Computed values

Compound & Symmetry & Theory & Formation energy [eV atom⁻¹] & lab value \\
\hline
VOF3 & Pmm2 & r2SCAN+D4 & -2.82 & - \\
CeFeO3 & Pnma & DFT-HSE06 & -2.74 & - \\
Mn$_3$CuSi$_4$ & No. 146 & DFT-r2SCAN & -0.19 & - \\
perovskite ErFeO$_3$ & - & r2SCAN+U & -2.92 & formation enthalpy = -1400 kJ/mol (298.15 K, solid-state electrochemical cells and DSC) \\